Simulation summary

MACE-MPA-0 (machine-learned potential) run on GaCoU in P-62m, under biaxial strain of +2.4% in the (0001) plane finished: strain energy = 7.317 meV/atom, average in-plane stress (tensile positive) = 2.824 GPa
RPA@r²SCAN run on CoIr2Nb in Ama2 finished: E_f = -0.49 eV/atom
r²SCAN+D3(BJ) run on Bi2Te3-type indium(III) telluride, 1 GPa finished: volume = 30.0 Å3/atom [measured: In2Te3 (F-43m) at ambient pressure: volume 35.18 Å³/atom (diffraction)]
LAK run on TiMg6O8 in Fm-3m, +2% axial strain in the [001] direction finished: theoretical band gap = 4.37 eV